Simulation summary

HgZnTe₂ (mercury zinc telluride) [#160]; r²SCAN shifted to the HSE06 gap with spin–orbit coupling; refractive index at long wavelengths: 3.18; electronic permittivity: 10.1; refractive index at 589 nm: 3.50; birefringence at long wavelengths: 0.040; birefringence at 589 nm: 0.145; onset of direct absorption at 1 per μm: 0.59 eV
CaScBO4 [P21/m]; r²SCAN shifted to the HSE06 gap; refractive index at long wavelengths: 1.86; electronic permittivity: 3.45; refractive index at 589 nm: 1.88; birefringence at long wavelengths: 0.062; birefringence at 589 nm: 0.063; Abbe number: 50
Sr₃OS₂ [#15]; r²SCAN shifted to the HSE06 gap; refractive index at long wavelengths: 2.02; electronic permittivity: 4.06; refractive index at 589 nm: 2.08; birefringence at long wavelengths: 0.020; birefringence at 589 nm: 0.022; Abbe number: 20
C₉H₁₃ClCuN₂O₃ [#4]; r²SCAN+rVV10 shifted to the HSE06 gap; refractive index at long wavelengths: 1.68; electronic permittivity: 2.83; refractive index at 589 nm: 1.71; birefringence at long wavelengths: 0.215; birefringence at 589 nm: 0.232; Abbe number: 38
bismuth orthoniobate (BiNbO₄) [#5]; r²SCAN shifted to the HSE06 gap with spin–orbit coupling; refractive index at long wavelengths: 2.24; electronic permittivity: 5.03; refractive index at 589 nm: 2.33; birefringence at long wavelengths: 0.283; birefringence at 589 nm: 0.329; Abbe number: 19
C₇H₁₀CuN₂O₆ [#2]; r²SCAN+rVV10 shifted to the HSE06 gap; refractive index at long wavelengths: 1.89; electronic permittivity: 3.59; refractive index at 589 nm: 2.03; birefringence at long wavelengths: 0.498; birefringence at 589 nm: 0.648; Abbe number: 7.2
KBeGaCl₄ (potassium beryllium gallium chloride) [#11]; r²SCAN+rVV10 shifted to the HSE06 gap; refractive index at long wavelengths: 1.80; electronic permittivity: 3.24; refractive index at 589 nm: 1.84; birefringence at long wavelengths: 0.022; birefringence at 589 nm: 0.025; Abbe number: 29
AcPdI (actinium palladium iodide) [#166]; r²SCAN+rVV10 shifted to the HSE06 gap; refractive index at long wavelengths: 4.22; electronic permittivity: 17.8; refractive index at 589 nm: 2.65; birefringence at long wavelengths: 1.684; birefringence at 589 nm: 0.167; onset of direct absorption at 1 per μm: 0.62 eV
FeGa₂SeS₃ [#1]; r²SCAN shifted to the HSE06 gap; refractive index at long wavelengths: 2.27; electronic permittivity: 5.15; refractive index at 589 nm: 2.35; birefringence at long wavelengths: 0.026; birefringence at 589 nm: 0.025; Abbe number: 19
LiMnOsO₆ (lithium manganese osmium oxide) [#5]; r²SCAN shifted to the HSE06 gap; refractive index at long wavelengths: 2.65; electronic permittivity: 7.00; refractive index at 589 nm: 2.90; birefringence at long wavelengths: 0.549; birefringence at 589 nm: 0.613; onset of direct absorption at 1 per μm: 1.56 eV
zirconium titanate (ZrTiO₄) [#13]; r²SCAN shifted to the HSE06 gap; refractive index at long wavelengths: 2.25; electronic permittivity: 5.06; refractive index at 589 nm: 2.31; birefringence at long wavelengths: 0.121; birefringence at 589 nm: 0.134; Abbe number: 31 [experimental value: ZrTiO4 (Pbcn): refractive index = 2.2 (film, at 500 nm)]
KLiCdO₂ (potassium lithium cadmium oxide) [#12]; r²SCAN shifted to the HSE06 gap; refractive index at long wavelengths: 1.84; electronic permittivity: 3.39; refractive index at 589 nm: 1.93; birefringence at long wavelengths: 0.114; birefringence at 589 nm: 0.154; onset of direct absorption at 1 per μm: 2.68 eV
Na4HfTe4 [I-42m]; r²SCAN+rVV10 shifted to the HSE06 gap; refractive index at long wavelengths: 2.12; electronic permittivity: 4.51; refractive index at 589 nm: 2.29; birefringence at long wavelengths: 0.016; birefringence at 589 nm: 0.019; Abbe number: 8.0
C₁₂H₁₂BIN₂O₃ [#2]; r²SCAN+rVV10 shifted to the HSE06 gap; refractive index at long wavelengths: 1.81; electronic permittivity: 3.28; refractive index at 589 nm: 1.86; birefringence at long wavelengths: 0.440; birefringence at 589 nm: 0.495; Abbe number: 21
α-ZnP2 [P43212]; r²SCAN shifted to the HSE06 gap; refractive index at long wavelengths: 2.94; electronic permittivity: 8.64; refractive index at 589 nm: 3.24; birefringence at long wavelengths: 0.070; birefringence at 589 nm: 0.103; onset of direct absorption at 1 per μm: 2.63 eV [experimental value: refractive index = 3.28 (single crystal, at 632.8 nm, in the basal plane, 293 K)]
SrZnF4 [I41/a]; r²SCAN shifted to the HSE06 gap; refractive index at long wavelengths: 1.46; electronic permittivity: 2.13; refractive index at 589 nm: 1.47; birefringence at long wavelengths: 0.004; birefringence at 589 nm: 0.004; Abbe number: 97 [experimental value: refractive index = 1.455 (at 589 nm, mean index of uniaxial crystal)]
ZnInAlSe₄ (zinc indium aluminum selenide) [#82]; r²SCAN+rVV10 shifted to the HSE06 gap; refractive index at long wavelengths: 2.50; electronic permittivity: 6.25; refractive index at 589 nm: 2.69; birefringence at long wavelengths: 0.000; birefringence at 589 nm: 0.013; onset of direct absorption at 1 per μm: 2.41 eV
Li₇(NH)₃(NH₂) [#33]; r²SCAN shifted to the HSE06 gap; refractive index at long wavelengths: 1.75; electronic permittivity: 3.08; refractive index at 589 nm: 1.79; birefringence at long wavelengths: 0.025; birefringence at 589 nm: 0.030; Abbe number: 27
IrWTe₄ (iridium tungsten telluride) [#8]; r²SCAN+rVV10 shifted to the HSE06 gap; refractive index at long wavelengths: 4.02; electronic permittivity: 16.2; refractive index at 589 nm: 4.07; birefringence at long wavelengths: 0.705; birefringence at 589 nm: 0.964; onset of direct absorption at 1 per μm: 0.84 eV
plutonium(III) oxyfluoride (PuOF) [#129]; r²SCAN shifted to the HSE06 gap; refractive index at long wavelengths: 1.93; electronic permittivity: 3.74; refractive index at 589 nm: 1.98; birefringence at long wavelengths: 0.069; birefringence at 589 nm: 0.088; Abbe number: 23
C8H13I2NO [P21]; r²SCAN+rVV10 shifted to the HSE06 gap; refractive index at long wavelengths: 1.77; electronic permittivity: 3.15; refractive index at 589 nm: 1.82; birefringence at long wavelengths: 0.278; birefringence at 589 nm: 0.337; Abbe number: 19
In₂(C₂O₄)₃·6H₂O [#14]; r²SCAN+rVV10 shifted to the HSE06 gap; refractive index at long wavelengths: 1.61; electronic permittivity: 2.60; refractive index at 589 nm: 1.63; birefringence at long wavelengths: 0.191; birefringence at 589 nm: 0.202; Abbe number: 53
C₁₀H₁₄S₂ [#15]; r²SCAN+rVV10 shifted to the HSE06 gap; refractive index at long wavelengths: 1.77; electronic permittivity: 3.13; refractive index at 589 nm: 1.81; birefringence at long wavelengths: 0.182; birefringence at 589 nm: 0.207; Abbe number: 28
scandium sesquiselenide (Sc₂Se₃) [#12]; r²SCAN shifted to the HSE06 gap; refractive index at long wavelengths: 2.83; electronic permittivity: 8.00; refractive index at 589 nm: 3.30; birefringence at long wavelengths: 0.050; birefringence at 589 nm: 0.093; onset of direct absorption at 1 per μm: 2.37 eV
Na4MnCl6F [I-4m2]; r²SCAN+U+rVV10 shifted to the HSE06 gap; refractive index at long wavelengths: 1.70; electronic permittivity: 2.90; refractive index at 589 nm: 1.84; birefringence at long wavelengths: 0.140; birefringence at 589 nm: 0.341; onset of direct absorption at 1 per μm: 1.69 eV
Fr₆PoO₆ [#148]; r²SCAN+rVV10 shifted to the HSE06 gap; refractive index at long wavelengths: 2.00; electronic permittivity: 4.00; refractive index at 589 nm: 2.09; birefringence at long wavelengths: 0.003; birefringence at 589 nm: 0.004; onset of direct absorption at 1 per μm: 2.86 eV
C₅H₁₁ClN₄O [#4]; r²SCAN+rVV10 shifted to the HSE06 gap; refractive index at long wavelengths: 1.67; electronic permittivity: 2.81; refractive index at 589 nm: 1.70; birefringence at long wavelengths: 0.209; birefringence at 589 nm: 0.227; Abbe number: 46
Rb₂NbNiS₄ (rubidium niobium nickel sulfide) [#70]; r²SCAN+rVV10 shifted to the HSE06 gap; refractive index at long wavelengths: 2.09; electronic permittivity: 4.38; refractive index at 589 nm: 2.19; birefringence at long wavelengths: 0.299; birefringence at 589 nm: 0.363; onset of direct absorption at 1 per μm: 2.68 eV
Li₂HgPuCl₈ (lithium mercury plutonium chloride) [#10]; r²SCAN+rVV10 shifted to the HSE06 gap; refractive index at long wavelengths: 1.91; electronic permittivity: 3.66; refractive index at 589 nm: 2.01; birefringence at long wavelengths: 0.137; birefringence at 589 nm: 0.210; onset of direct absorption at 1 per μm: 2.29 eV
CsLiMgS₂ (cesium lithium magnesium sulfide) [#12]; r²SCAN+rVV10 shifted to the HSE06 gap; refractive index at long wavelengths: 1.94; electronic permittivity: 3.78; refractive index at 589 nm: 2.00; birefringence at long wavelengths: 0.013; birefringence at 589 nm: 0.013; Abbe number: 24
RaSbO2I [Cmcm]; r²SCAN+rVV10 shifted to the HSE06 gap; refractive index at long wavelengths: 2.06; electronic permittivity: 4.24; refractive index at 589 nm: 2.12; birefringence at long wavelengths: 0.089; birefringence at 589 nm: 0.095; Abbe number: 23
CsKNpO4 [I4mm]; r²SCAN shifted to the HSE06 gap; refractive index at long wavelengths: 1.89; electronic permittivity: 3.56; refractive index at 589 nm: 1.94; birefringence at long wavelengths: 0.007; birefringence at 589 nm: 0.017; Abbe number: 24